crystal, symmetry, system, functional, calculated minimum direct band gap [eV], experiment
monoclinic CdZn3STe3, "Pm, No. 6", -1% biaxial strain in the (001) plane, HSE06@PBE, 1.503, -
trigonal Ga8Se7S, "P3m1, No. 156", -3.6% biaxial strain in the (0001) plane, PBE+D3(BJ), 1.676, -
tetragonal SnGe5N8, "I-4, No. 82", -, HSE06@PBE, 2.784, -
cubic titanium oxide (TiO2), "Fd-3m, No. 227", "+3% biaxial strain in the (001) plane, other dimensions held", GFN1-xTB (tight binding), 3.039, "unstrained TiO2 (anatase, I41/amd): smallest direct gap 3.5 eV"
tetragonal sodium lanthanum zirconium oxide (NaLaZr2O6), "P4/mmm, No. 123", -, PBE0@PBE, 5.952, -
tetragonal PtO, -, -, HSE06, 0.947, -
orthorhombic LaScO3, -, +3% uniaxial strain along [001], HSE06, 5.712, unstrained LaScO3 (Pnma): band gap 6.0 eV (onset of optical conductivity)
Sn3Si5, Cmm2, -2% uniaxial strain along [100], HSE06, 0.204, -
Zr3Si3N8, P-6, on the lattice of Ti3Si3N8, HSE06, 2.324, -
tungsten telluride (WTe2), -, 2D form, PBE, 1.062, -
wurtzite GaN, "P63mc, No. 186", -, LDA, 1.712, band gap 3.5 eV (wurtzite)
orthorhombic SiO2, "Pna21, No. 33", +3% uniaxial strain along [001], PW91, 5.926, "unstrained SiO2 (P42/mnm): optical gap 8.75 eV (single crystal, 290 K, optical absorption threshold)"
K6Si2O7, P21/c, at 16 GPa, PBE0@PBE, 7.416, -
rhombohedral magnesium titanium oxide (MgTiO3), "R3m, No. 160", -, r2SCAN, 3.716, "MgTiO3 (geikielite, R-3): band gap 3.7 eV"
rhombohedral KSbN2O8, "R-3, No. 148", +3% biaxial strain in the (0001) plane, PBEsol+D3(BJ), 2.099, -
trigonal cadmium zinc sulfide (CdZnS2), "P3m1, No. 156", -2.4% uniaxial strain along [1-100], PBEsol, 1.242, -
ZrTiO4, I-4m2, +1% biaxial strain in the (001) plane, PBE, 2.507, "unstrained ZrTiO4 (alloy, Pbcn): band gap 3.65 eV (diffuse reflectance at room temperature)"
trigonal GeGa2Sb2Se7, "P3m1, No. 156", -, HSE06, 0.767, -
orthorhombic CsPbCl3, "Pnma, No. 62", -, PBE0@PBE, 5.235, -
trigonal strontium calcium oxide (Sr2CaO3), "P-3m1, No. 164", +1.2% biaxial strain in the (0001) plane, r2SCAN, 4.087, -
triclinic barium hafnium zirconium sulfide (Ba4Hf3ZrS12), "P-1, No. 2", -2% uniaxial strain along [001], r2SCAN, 1.513, -
WMoSe4, P-6m2, -2% biaxial strain in the (0001) plane, HSE06@PBE, 2.168, "unstrained WMoSe4 (alloy, P63/mmc): smallest direct gap 1.6 eV (80 K, reflectance)"
WMo3O12, Pm, -1% biaxial strain in the (001) plane, PBE, 2.020, -
trigonal yttrium scandium aluminum oxide (YScAl2O6), "P-3m1, No. 164", -, GW (G0W0@PBE), 6.144, -